1. SnNbS2Se2 in P-3m1, No. 164: HSE06 (remark: doubtful: it includes the strain energy of another functional's geometry) formation energy -0.63 eV atom⁻¹
2. Zr3SnCGe3 in P3m1, No. 156: r2SCAN calculated band-gap energy 0.00 eV
3. SnAg2SeTe2 in Cmc21, No. 36: mBEEF cell volume per atom 31.8 Å3/atom
4. MoTiTa2P4 in P3m1, No. 156: vdW-DF3-opt1 cell volume per atom 15.2 Å3/atom
5. GaV2C in P63/mmc, No. 194, +3% biaxial strain in the (0001) plane, other dimensions held: SevenNet-0 (machine-learned potential) wavenumber of the lowest-lying optical phonon at the Brillouin zone centre (negative if imaginary) 55.12 cm-1
6. Ti2ZrC3 in Immm, on the lattice of Ti2VC3: rMS-RPBEl density of states N(E) averaged over approximately E_F ± 0.2 eV 0.130 states/eV per atom
7. Zn6S5Se in C222: r2SCAN (remark: without LO-TO splitting) highest Γ-point phonon frequency 328 cm-1
8. Ag5Pd in Cmmm, No. 65, +2.4% biaxial strain in the (100) plane: PET-MAD-S 1.6 (machine-learned potential) cell volume per atom 17.2 Å3/atom
9. AlIn2La3 in P-3m1, No. 164: HSE06 density of states N(E) averaged over approximately E_F ± 0.2 eV 0.310 states/eV per atom
10. GaAg8 in I4/mmm, No. 139: SevenNet-l3i5 (machine-learned potential) bulk modulus K 86 GPa
11. ZrAg in P-3m1, No. 164: LAK (remark: doubtful: it relaxed to a cell whose proportions differ from the given one's by over 8%) density of states N(E) averaged over approximately E_F ± 0.2 eV 0.648 states/eV per atom, mean Fermi velocity ⟨v_F⟩ 3.206 10⁵ m/s
12. FrAsN2 in Fd-3m, No. 227: PBEsol bulk modulus K 106 GPa
13. NiIrWV in Pmmm, No. 47: PET-OMat-S (machine-learned potential) (remark: without LO-TO splitting) highest Γ-point phonon frequency 265 cm-1
14. Zn2Cd3S4Se in R3m, No. 160: AM05 harmonic average of the effective mass of holes over crystal directions 0.354 m0
15. GeBiTe2Se in C2, No. 5: r²SCAN+D3(BJ) volumetric mass density 6.326 g/cm³, average distance from each atom to its closest neighbor 2.584 Å, lattice parameter a 7.210 Å, lattice parameter b 12.38 Å, cell length c 7.241 Å, ∠(a, c) of the conventional cell 90.22 degrees
16. CdZn2O3 in Immm, No. 71: MACE-MPA-0 (machine-learned potential) cell volume per atom 12.8 Å3/atom
17. Zn3HgSn2Te6 in P3m1, No. 156: HSE06 cell volume per atom 34.7 Å3/atom
18. hafnium disulfide in Pnma, No. 62: r2SCAN (remark: without LO-TO splitting) highest Γ-point phonon frequency 367 cm-1 [experiment: HfS2 (1T, P-3m1): highest zone-centre phonon = 340.2 cm⁻¹ (300 K, Raman scattering)]
19. Ca2SeTe in P4/mmm: rSCAN ΔE (vs. R-3m phase) 27.64 meV/atom
20. Ca2CdH6 in Fm-3m: HSE06 calculated band-gap energy 1.30 eV
21. OsHBr6 in C2/m, No. 12, at 4 GPa: r²SCAN+D3(BJ) net magnetic moment μ 0.00 μ_B/atom
22. CuLiH in P4/mmm, No. 123: LDA calculated band-gap energy 0.00 eV
23. IrPtGeSi in Pmn21: BEEF-vdW cell volume per atom 15.7 Å3/atom
24. Ga3InN4 in Amm2, No. 38, -1% biaxial strain in the (001) plane: GFN1-xTB (tight binding) cell volume per atom 13.7 Å3/atom